{"formula": "FeIr3Ni2Si3", "sg": "P3m1", "xc": "r2SCAN", "theoretical energy gap [eV]": 0.00}
{"formula": "CdZnSSe", "sg": "P3m1", "case": "uniaxial ε_[0001] = -2.4%, ε_⊥ = 0", "observed": "Cd0.5Zn0.5S0.5Se0.5 (wurtzite, P63mc): band gap = 2.45 eV (film, 300 K, optical transmission)", "xc": "HSE06@PBE", "theoretical energy gap [eV]": 1.68}
{"formula": "ZrMo3N4", "sg": "P-3m1", "xc": "r²SCAN+D3(BJ)-ATM", "theoretical energy gap [eV]": 0.00}
{"formula": "Mg5Cd2O7", "sg": "C2/m", "xc": "PBE+D3(BJ)", "theoretical energy gap [eV]": 1.66}
{"formula": "In4Se3S", "case": "nanosheet, both in-plane lattice constants changed by +0.8%", "xc": "HSE06@PBE", "theoretical energy gap [eV]": 2.12}
{"formula": "Rb2O6IBr", "sg": "R3m", "case": "+1.5% biaxial strain in the (10-10) plane", "xc": "PBEsol", "theoretical energy gap [eV]": 3.22}
{"formula": "BaPbZr2O6", "sg": "P4/mmm", "case": "at 9 GPa", "xc": "WC", "theoretical energy gap [eV]": 3.43}
{"formula": "Sc3GaN4", "sg": "R-3m", "case": "on the lattice of Sc3InN4", "xc": "PBE0", "theoretical energy gap [eV]": 2.33}
{"formula": "CuInNF", "sg": "P3m1", "xc": "WC", "theoretical energy gap [eV]": 0.00}
{"formula": "SnS2", "sg": "Fd-3m", "observed": "SnS2 (berndtite, P-3m1): band gap = 2.1 eV", "xc": "PBEsol", "theoretical energy gap [eV]": 1.06}
{"formula": "C49 ZrSi2", "case": "biaxially strained by +0.5% in the (001) plane", "observed": "unstrained ZrSi2 (Cmcm): band gap = 0 eV (metallic, no gap)", "xc": "revPBE", "theoretical energy gap [eV]": 0.00}
{"formula": "GeHfCSn", "sg": "R3m", "xc": "rev-vdW-DF2", "theoretical energy gap [eV]": 0.00}
{"formula": "In2Ga3TlSb6", "sg": "Pmm2", "xc": "PBEsol", "theoretical energy gap [eV]": 0.00}
{"formula": "Zn2PCl", "sg": "P3m1", "case": "+1% biaxial strain in the (0001) plane", "xc": "HSE06", "theoretical energy gap [eV]": 0.47}
{"formula": "CuPt-ordered InGaP2", "sg": "R3m", "observed": "band gap = 1.85 eV (CuPt-ordered, 298 K, ordered alloy, smallest gap observed)", "xc": "PBE+D3(BJ)", "theoretical energy gap [eV]": 0.56}
{"formula": "ZnAl2SnN4", "sg": "Pm", "xc": "r2SCAN", "theoretical energy gap [eV]": 1.22}